DFT results

As measured, ScF3 (Pm-3m) has a = 4.01 Å (cubic, A-site-vacant perovskite).
Task: estimate the optB88-vdW result for ReO3-type scandium(III) fluoride.
Answer: cell parameter a 4.042 Å

In experiments on Re2C (P63/mmc), a = 2.842, c = 9.858 Å (powder XRD).
Q: What does MS2 give for hexagonal Re2C [P6_3/mmc, no. 194]?
A: The cell parameter a is 2.832 Å and the c-axis lattice parameter is 9.818 Å.

Experiment gives Lu (P63/mmc) a = 3.516 Å.
Q: What does OFR2 give for hexagonal close-packed lutecium?
A: The cell parameter a is 3.467 Å and the c-axis lattice parameter is 5.396 Å.

Measurements on MnV2O4 (Fd-3m) find a = 8.521 Å (powder XRD).
Task: estimate the vdW-DF-cx result for MnV2O4 [Fd-3m].
Answer: cell parameter a 8.376 Å

Measurements on RuSe2 (Pa-3) find a = 5.933 Å (pyrite).
Task: estimate the SCAN result for RuSe2 [Pa-3].
Answer: cell parameter a 5.948 Å

Measurements on Ag2MoO4 (Fd-3m) find a = 9.26 Å (spinel).
Task: estimate the DFT-r2SCAN result for Ag2MoO4 [Fd-3m].
Answer: cell parameter a 9.298 Å

Experimentally, LaCoGe3 (I4mm) has a = 4.35, c = 9.868 Å (diffraction).
Task: estimate the DFT (LDA) result for tetragonal LaCoGe3 [I4mm, no. 107].
Answer: cell parameter a 4.268 Å and c-axis lattice parameter 9.684 Å

Experimentally, AgGaTe2 (I-42d) has a = 6.301, c = 11.96 Å (chalcopyrite, 298 K).
Q: What does HSEsol give for chalcopyrite silver gallium ditelluride?
A: The cell parameter a is 6.290 Å and the c-axis lattice parameter is 12.016 Å.

In the lab, LuB2 (P6/mmm) shows a = 3.246, c = 3.704 Å (hexagonal).
Q: What does rev-vdW-DF2 give for AlB2-type lutetium diboride?
A: The cell parameter a is 3.224 Å and the c-axis lattice parameter is 3.687 Å.

Measurements on Mg3(BO3)2 (Pnnm) find a = 4.497, b = 5.398, c = 8.416 Å (diffraction, on the paper's own axes).
Q: What does HSE06+D3 give for Mg3(BO3)2 [Pnnm]?
A: The cell parameter a is 4.465 Å, the lattice parameter b is 5.334 Å and the c-axis lattice parameter is 8.338 Å.

Measurements on Mg2Ge (Fm-3m) find a = 6.38 Å (300 K).
Q: What does r2SCAN0 give for antifluorite Mg2Ge [Fm-3m]?
A: The cell parameter a is 6.350 Å.

Experimentally, Ho (P63/mmc) has a = 3.577, c = 5.616 Å.
Task: estimate the LAK result for hcp Ho [P63/mmc].
Answer: cell parameter a 3.626 Å and c-axis lattice parameter 5.859 Å